DFT results

Zr4Fe7Ge6 [Im-3m], +4.5% biaxial strain in the (001) plane, other dimensions held by PET-OMat-S (machine-learned potential) -> strain energy Es 54.27 meV atom⁻¹, average of the two in-plane principal stresses (tension taken as positive) 13.20 GPa
CdCu2SiSe2Te2 [#5], -3% uniaxial strain along [001] by DFT-HSE06 -> longest Te–X distance (X = first-shell neighbor) 2.818 Å, mean ε_trans 1.169 %
AsSb5 [Cm], -0.8% biaxial strain in the (001) plane by HSE06+D3(BJ) (remark: doubtful) -> calculated Eg 0.20 eV
Ba2FeH6 (barium iron hydride) [#225] by DFT-r2SCAN -> hole effective mass (harmonic mean over directions) 7.348 mₑ, median optical excitation energy 7.250 eV
C20H10Cl8O4 [#2] by HSE06+D3(BJ) (remark: doubtful: it includes the strain energy of another functional's geometry) -> heat of formation -0.22 eV atom⁻¹
Bi2O2Se [#139] by DFT-r2SCAN -> hole effective mass (harmonic mean over directions) 0.514 mₑ; vs experiment: hole mass 0.3 m_e (single crystal, transverse, ARPES)
HgAu2SiS2Se2 [#42] by DFT-r2SCAN -> mean atomic volume 23.8 A^3/atom
Fe2AlS2 (iron aluminum sulfide) [#139] by DFT-HSE06 (remark: doubtful: it includes the strain energy of another functional's geometry) -> heat of formation 0.41 eV atom⁻¹
UBi2 [P4/nmm] by DFT-HSE06 (remark: not the ground state) -> net spin moment 0.70 μ_B/atom
Cr8Ta [I4/mmm] by DFT-PBEsol -> DOS near EF (about ±0.2 eV) 0.634 states/eV per atom
TiHf2S4Se2 [#164], on the lattice of Hf2SnS4Se2 by DFT (LDA) -> calculated Eg 0.00 eV
Ca2C (calcium carbide) [#225] by LDA (VWN) -> calculated minimum vertical band gap 0.202 eV